With r²SCAN+rVV10, we obtain for Li2CoGeS4 (space group Pc) a largest spin moment on one atom of 2.405 μB.

With HSE06, we obtain for the NaNiO<sub>6</sub>I(11-20) surface (space group #149) (9.9 Å film) a largest spin moment on one atom of 0.834 μB.

Calculations on a molybdenum substitutional on tellurium (Mo<sub>Te</sub>) in α-TeO<sub>2</sub> (space group #92) (25% Mo) with HSE06 (remark: doubtful: differences from other cells or methods may come from unequal k-meshes, smearings or other settings) yield a largest spin moment on one atom of 1.209 μB.

Calculations on CoAg<sub>2</sub>Cu intermetallic (space group #25) with HSE06 (remark: doubtful: the run may have ended in a false, metastable or unconverged electronic or spin state) yield a largest spin moment on one atom of 2.453 μB.

Calculations on the sodium praseodymium oxide NaPrO<sub>2</sub> (space group #141) with TASK yield a largest spin moment on one atom of 1.866 μB.

With PBEsol, we obtain for the rubidium lithium dysprosium bromide Rb<sub>2</sub>LiDyBr<sub>6</sub> (space group #123) a largest spin moment on one atom of 4.799 μB.

Calculations on a (110)-oriented surface of strontium ruthenium oxide Sr<sub>2</sub>Ru<sub>3</sub>O<sub>8</sub> (space group #12) (5.4 Å film) with r²SCAN yield a largest spin moment on one atom of 1.230 μB.

With r²SCAN+SOC, we obtain for a (001)-oriented surface of MnIr<sub>4</sub> intermetallic (space group #87) (3.8 Å film) (remark: not the ground state) a largest spin moment on one atom of 4.234 μB and a largest orbital moment on one atom, in size of 0.043 μB.

With LDA, we obtain for a (010)-oriented surface of calcium manganese fluoride CaMnF<sub>6</sub> (space group #12) (5.7 Å film) a largest spin moment on one atom of 2.756 μB.

With PBEsol, we obtain for the strontium samarium aluminum oxide SrSm<sub>2</sub>Al<sub>2</sub>O<sub>7</sub> (space group #139) a largest spin moment on one atom of 4.953 μB.

Calculations on an atomically thin sheet of manganese platinum selenide MnPtSe<sub>4</sub> (space group #12) (1 layer) with sX-LDA (remark: not the ground state) yield a largest spin moment on one atom of 4.384 μB.

With r²SCAN+rVV10, we obtain for MnBiSe<sub>2</sub>I (space group #12) (remark: not the ground state) a largest spin moment on one atom of 4.584 μB.

Calculations on CdI2-type CoBr<sub>2</sub> with r²SCAN yield a largest spin moment on one atom of 2.605 μB. Measurements on it find an ordered moment of 2.8 μB (hexagonal, for Co, neutron diffraction).

With r²SCAN+rVV10, we obtain for the strontium iridium oxide Sr<sub>4</sub>IrO<sub>6</sub> (space group #167) a largest spin moment on one atom of 0.517 μB.

Calculations on a (010)-oriented surface of magnesium vanadium oxide MgVO<sub>3</sub> (space group #63) (10.1 Å film) with r²SCAN+rVV10 yield a largest spin moment on one atom of 0.801 μB.

Calculations on Co (space group #191) with HSE06 yield a largest spin moment on one atom of 2.154 μB. Experimentally, Co (phase not stated) has an ordered moment of 1.71 μB (for Co, net of 3d and 4s parts, neutron diffraction).

With r²SCAN, we obtain for a neutral lithium vacancy (V<sub>Li</sub>) in francium lithium indium chloride Fr<sub>2</sub>LiInCl<sub>6</sub> (space group #225) (40-atom cell) a largest spin moment on one atom of 0.052 μB.

With AM05+U, we obtain for Ba2IrZnO6 (space group Fm-3m) (remark: not the ground state; doubtful: the moment doesn't fit the electron count, so bands are partly filled on this k-mesh) a largest spin moment on one atom of 1.225 μB.

Calculations on a calcium substitutional on tantalum (Ca<sub>Ta</sub>) in M'-YTaO<sub>4</sub> (1 in 4) with r²SCAN (remark: doubtful) yield a largest spin moment on one atom of 0.762 μB.

With r²SCAN+rVV10, we obtain for a (10-10)-oriented surface of rubidium lithium chromium bromide Rb<sub>2</sub>LiCrBr<sub>6</sub> (space group #164) (18.9 Å film) a largest spin moment on one atom of 2.945 μB.

Calculations on Cr2Si2O7 (space group C2/m) with PBEsol+U (remark: not the ground state) yield a largest spin moment on one atom of 2.893 μB.

With r²SCAN, we obtain for a film with its surfaces parallel to the (0001) planes of barium nickel fluoride Ba<sub>2</sub>NiF<sub>6</sub> (about 9 Å thick (on the ordered crystal's own axes), with Pb for the outermost Ba) a largest spin moment on one atom of 1.721 μB.

Calculations on a neutral germanium vacancy (V<sub>Ge</sub>) (site 1 of 2) in ScGe<sub>2</sub>TaO<sub>8</sub> (space group #119) (24-atom cell) with HSE06 (remark: doubtful: differences from other cells or methods may come from unequal k-meshes, smearings or other settings) yield a largest spin moment on one atom of 0.819 μB.

With SCAN+rVV10, we obtain for the vanadium oxide V<sub>5</sub>O<sub>12</sub> (space group #1) a largest spin moment on one atom of 0.901 μB.

With HISS, we obtain for a (110)-oriented surface of protactinium chloride PaCl<sub>4</sub> (space group #141) (8.8 Å film) a largest spin moment on one atom of 0.937 μB.

Calculations on the potassium nickel bromide K<sub>2</sub>NiBr<sub>5</sub> (space group #107) with r²SCAN yield a largest spin moment on one atom of 0.926 μB.

With LDA+U+SOC, we obtain for perovskite KUO<sub>3</sub> a largest spin moment on one atom of 0.628 μB and a largest orbital moment on one atom, in size of 1.151 μB. Measurements on KUO3 (Pm-3m) find an ordered moment of 0.2 μB (for U, low-temperature neutron powder diffraction).

Calculations on Cr substituting for P in CuPN2 (space group I-42d) (1 in 8) with HSE06 (remark: doubtful) yield a largest spin moment on one atom of 1.488 μB.

Calculations on a neutral gallium vacancy (V<sub>Ga</sub>) (next to 3 As and 1 Sb) in Ga<sub>6</sub>P<sub>2</sub>AsSb<sub>3</sub> (space group #156) (36-atom cell) with r²SCAN50 yield a largest spin moment on one atom of 0.123 μB.

Calculations on the gadolinium tin oxide GdSnO (space group #129) with HISS yield a largest spin moment on one atom of 6.934 μB.

With vdW-DF-C09, we obtain for LiTiP2O7 (space group P21) a largest spin moment on one atom of 0.892 μB.

With HSE06, we obtain for a (100) film of CsVS3 (about 10 Å thick (on the ordered crystal's own axes)) a largest spin moment on one atom of 1.313 μB.